When KLaHf2O6 (Amm2) is calculated with SevenNet-0 (machine-learned potential) (remark: without LO-TO splitting), the maximum zone-center phonon frequency (no LO-TO splitting) is 747 cm⁻¹.
When BaZrSn2O7 (Imma) is calculated with DFT-PBE (remark: doubtful), the harmonic mean of the directional hole effective masses is 1.937 mₑ.
When Sc4YAl2N7 (R3m) is calculated with PET-OMat-S+D3(BJ) (machine-learned potential) (remark: without LO-TO splitting), the maximum zone-center phonon frequency (no LO-TO splitting) is 683 cm⁻¹.
We ran HSE06@PBE on Cd2HgF6 (P-3m1) ((0001) biaxial strain, ε = -3%) and found that its calculated band gap is 3.82 eV.
We ran SCAN on D03-ordered Fe3Al (remark: doubtful) and found that its volume per atom is 11.9 Å3/atom.
We ran PET-OMAD-S+D3(BJ) (machine-learned potential) on GaAl2B3N6 (Amm2) and found that its E_form is -0.77 eV/atom.
When ordered Hf0.75Zr0.25O2 (Amm2) (+1.6% strain along [100], no Poisson relaxation) is calculated with optB88-vdW (remark: doubtful), the harmonic mean of the directional hole effective masses is 1.485 mₑ.
We ran r2SCAN+rVV10 on SbBN2 (Pmmn) and found that its density of states N(E) averaged over approximately EF ± 0.2 eV is 0.220 states/eV per atom.
We ran DFT-PBEsol on NiPd (R-3m) and found that its volume per atom is 12.7 Å3/atom.
When Cs3Bi2Br9 (P-3m1) (under uniaxial strain of +1.5% in the [1-100] direction) is calculated with PET-MAD-S 1.6 (machine-learned potential), the elastic strain energy is 0.349 meV atom⁻¹ and the σ (uniaxial, tension positive) is 0.195 GPa.
When TlI-type SnS (under uniaxial strain of -2.4% in the [001] direction) is calculated with rev-vdW-DF2, the longest S bond length in the first coordination shell is 2.891 Å and the avg. transverse strain εT is 0.729 %.
We ran DFT-PBE on TaWCo6 (P-6m2) (+2% (10-10) biaxial strain, out-of-plane dimension fixed) (remark: doubtful) and found that its density of states N(E) averaged over approximately EF ± 0.2 eV is 0.762 states/eV per atom, its DOS spin polarization near EF is -12.35 % and its elastic strain energy is 15.46 meV atom⁻¹.
When MgLa2BiO6 (R-3) is calculated with DFT-PBEsol, the density of states N(E) averaged over approximately EF ± 0.2 eV is 0.442 states/eV per atom.
When NaReO4 (I41/amd) is calculated with PBE0, the calculated minimum vertical band gap is 6.244 eV.
When a two-dimensional crystal of HfSnS2Se2 (uniaxially strained in-plane by +2%, normal to a shortest lattice vector) is calculated with DFT-PBEsol (remark: doubtful), the E_vac − EF is 5.91 eV.
We ran DFT-PBEsol on hcp Mg (P63/mmc) (-2.4% biaxial strain in the (11-20) plane, other dimensions held) (remark: doubtful) and found that its density of states N(E) averaged over approximately EF ± 0.2 eV is 0.369 states/eV per atom.
We ran DFT-PBE on Cu2PbNP (P4/mmm) (at a pressure of 6 GPa) and found that its density of states N(E) averaged over approximately EF ± 0.2 eV is 0.566 states/eV per atom.
We ran DFT-PBE on rhombohedral B13C2 (remark: without LO-TO splitting) and found that its maximum zone-center phonon frequency (no LO-TO splitting) is 1540 cm⁻¹.
In experiments on Mg0.5Zn0.5O (alloy), the band gap is 4.5 eV (film). We ran HSE06@PBE on ordered Mg0.5Zn0.5O (C2/m) (under uniaxial strain of -3.6% in the [100] direction) and found that its calculated band gap is 4.13 eV.
When Ca2LuVO6 (P21/c) is calculated with PBE+U, the a-axis lattice constant is 5.491 Å, the b lattice parameter is 5.677 Å, the unit-cell edge length c is 9.566 Å and the angle between the a and c axes of the conventional cell is 124.6 degrees.
We ran DFT-r2SCAN on HfZr2Ti3N6 (Cm) (+1.5% biaxial strain in the (001) plane) and found that its density of states N(E) averaged over approximately EF ± 0.4 eV is 0.382 states/eV per atom, its elastic strain energy is 8.316 meV atom⁻¹ and its mean in-plane stress (negative in compression) is 8.258 GPa.
In the lab, unstrained CdCl2 (R-3m) shows a band gap of 6.4 eV (single crystal, near-normal-incidence reflectance). When CdCl2 (R-3m) ((0001) biaxial strain, ε = -1%) is calculated with HSE06@PBE, the calculated band gap is 4.78 eV.
When LuFeCo4Al7 (Imm2) is calculated with DFT-PBE, the a-axis lattice constant is 5.060 Å, the b lattice parameter is 8.449 Å and the unit-cell edge length c is 8.439 Å.
Measurements on HfO2 (Fm-3m) find a volume of 11.15 Å³/atom (diffraction). When c-HfO2 is calculated with DFT (LDA), the volume per atom is 10.4 Å3/atom.